How well do first-principles methods describe C16H6Cl2N4 (P21/c)?

Volume. Calculations give 11.29 Å³/atom with PET-MAD-S 1.6+D3(BJ) (machine-learned potential), 10.25 Å³/atom with LDA, 10.83 Å³/atom with PET-OMAD-S+D3(BJ) (machine-learned potential), 10.99 Å³/atom with r2SCAN+rVV10, 11.11 Å³/atom with rVV10, 11.18 Å³/atom with r2SCAN+D3(BJ), 11.44 Å³/atom with HSE06+D3(BJ) and 11.26 Å³/atom with r2SCAN+D4. Experiment gives 11.69 Å³/atom (296 K, diffraction).